With PBEsol, we obtain for alpha-WP2 a unit-cell edge length a of 8.461 Å, a b lattice parameter of 3.149 Å, a length of lattice vector c of 7.453 Å, a density of 9.420 g/cc, an average nearest-neighbor distance of 2.378 Å and a conventional-cell β of 119.2 degrees. In experiments on WP2 (C2/m), a = 8.49, b = 3.162, c = 7.456 Å (alpha, monoclinic OsGe2-type, single crystal, single-crystal X-ray diffraction, on the paper's own axes) and the density is 9.3 g/cm³ (α).
Calculations on MnNiW2O8 (C2/m, #12) with PBE+U yield a unit-cell edge length a of 10.66 Å, a b lattice parameter of 9.407 Å, a length of lattice vector c of 7.267 Å and a conventional-cell β of 107.7 degrees.
Calculations on BiRuFe2O6 (R3, #146) with PBEsol (remark: doubtful) yield a unit-cell edge length a of 5.284 Å, a length of lattice vector c of 14.01 Å, a density of 7.613 g/cc and an average nearest-neighbor distance of 1.978 Å.
Calculations on Ti2NbVO8 (Pmmm) (-2% biaxial strain in the (100) plane) with PBEsol yield a unit-cell edge length a of 2.996 Å, a b lattice parameter of 6.402 Å, a length of lattice vector c of 6.465 Å, a density of 4.923 g/cc, an average nearest-neighbor distance of 1.947 Å and a smallest first-neighbour distance of oxygen of 1.940 Å.
Calculations on HfNb5N6 (C2/m) (-3.6% uniaxial strain along [100]) with r2SCAN yield a unit-cell edge length a of 15.54 Å, a b lattice parameter of 3.155 Å, a length of lattice vector c of 5.619 Å, a density of 9.329 g/cc, an average nearest-neighbor distance of 2.173 Å and a smallest first-neighbour distance of nitrogen of 2.150 Å.
Calculations on Hf5Nb3N8 (P2/m, #10) (uniaxial [100] strain of -1.5%) with PBE yield a unit-cell edge length a of 6.331 Å, a b lattice parameter of 4.492 Å, a length of lattice vector c of 7.094 Å, a density of 11.78 g/cc, an average nearest-neighbor distance of 2.209 Å and a smallest first-neighbour distance of nitrogen of 2.180 Å.
Calculations on Cd2Sb2Te5 (P-3m1, #164) with PBE+D3(BJ) yield a unit-cell edge length a of 4.282 Å, a length of lattice vector c of 16.63 Å, a density of 6.957 g/cc, an average nearest-neighbor distance of 2.994 Å, a smallest first-neighbour distance of cadmium of 2.990 Å and a longest Cd bond length in the first coordination shell of 3.009 Å.
Calculations on MnCoPdNi (Pmm2, #25) with PBE yield a unit-cell edge length a of 2.683 Å, a b lattice parameter of 3.606 Å, a length of lattice vector c of 5.304 Å, a density of 9.028 g/cc, an average nearest-neighbor distance of 2.499 Å and a smallest first-neighbour distance of palladium of 2.572 Å.
Calculations on SnZn3Hf4O12 (Im-3) with PBEsol yield a unit-cell edge length a of 7.778 Å, a density of 8.616 g/cc, an average nearest-neighbor distance of 2.079 Å, a smallest first-neighbour distance of oxygen of 2.034 Å and a longest O bond length in the first coordination shell of 2.074 Å.
With PBEsol, we obtain for α-PbF2 (Pnma) (+1.2% biaxial strain in the (001) plane) a unit-cell edge length a of 6.468 Å, a b lattice parameter of 3.903 Å, a length of lattice vector c of 7.568 Å, a density of 8.523 g/cc, an average nearest-neighbor distance of 2.423 Å and a smallest first-neighbour distance of fluorine of 2.407 Å. When PbF2 (Pnma) is measured, a = 6.44, b = 3.899, c = 7.651 Å (diffraction, on the paper's own axes). When unstrained PbF2 (α, orthorhombic, Pnma) is measured, the density is 8.24 g/cm³.
Calculations on CdI2-type RhTe2 with PBE yield a unit-cell edge length a of 3.958 Å, a length of lattice vector c of 5.471 Å, a density of 8.013 g/cc and an average nearest-neighbor distance of 2.667 Å. In the lab, RhTe2 (P-3m1) shows a = 3.92, c = 5.41 Å (CdI2 type, high-temperature form) and a density of 8.26 g/cm³ (X-ray density).
With PBE+U, we obtain for KCoZr2F11 (C2/m, #12) a unit-cell edge length a of 9.440 Å, a b lattice parameter of 7.067 Å, a length of lattice vector c of 7.824 Å and a conventional-cell β of 114.9 degrees.
Calculations on HgZnSSe (R3m) with PBEsol yield a unit-cell edge length a of 4.069 Å, a length of lattice vector c of 19.96 Å, a density of 6.560 g/cc, an average nearest-neighbor distance of 2.404 Å, a smallest first-neighbour distance of selenium of 2.470 Å and a longest Se bond length in the first coordination shell of 2.632 Å.
With PBE, we obtain for tetragonal WSi2 (I4/mmm) (-2.4% uniaxial strain along [001]) a unit-cell edge length a of 3.241 Å, a length of lattice vector c of 7.675 Å, a density of 9.885 g/cc, an average nearest-neighbor distance of 2.551 Å, a smallest first-neighbour distance of tungsten of 2.565 Å and a longest W bond length in the first coordination shell of 2.621 Å. In experiments on unstrained WSi2 (C11, I4/mmm), a = 3.211, c = 7.868 Å. In experiments on unstrained WSi2 (I4/mmm), the density is 9.86 g/cm³.
With r2SCAN, we obtain for a nanosheet of PbO (uniaxial strain of +1.2% in the sheet plane, transverse to the shortest primitive vector) a unit-cell edge length a of 4.707 Å, a b lattice parameter of 5.722 Å, an average nearest-neighbor distance of 2.224 Å, a distance between the outermost atomic planes of 2.712 Å, a smallest first-neighbour distance of lead of 2.224 Å and a longest Pb bond length in the first coordination shell of 2.469 Å.
Calculations on W2TeO9 (P4/mmm, #123) ((001) plane strained biaxially by -1%) with r2SCAN yield a unit-cell edge length a of 3.753 Å, a length of lattice vector c of 11.37 Å, a density of 6.628 g/cc, an average nearest-neighbor distance of 1.879 Å, a smallest first-neighbour distance of tellurium of 1.877 Å and a longest Te bond length in the first coordination shell of 1.881 Å.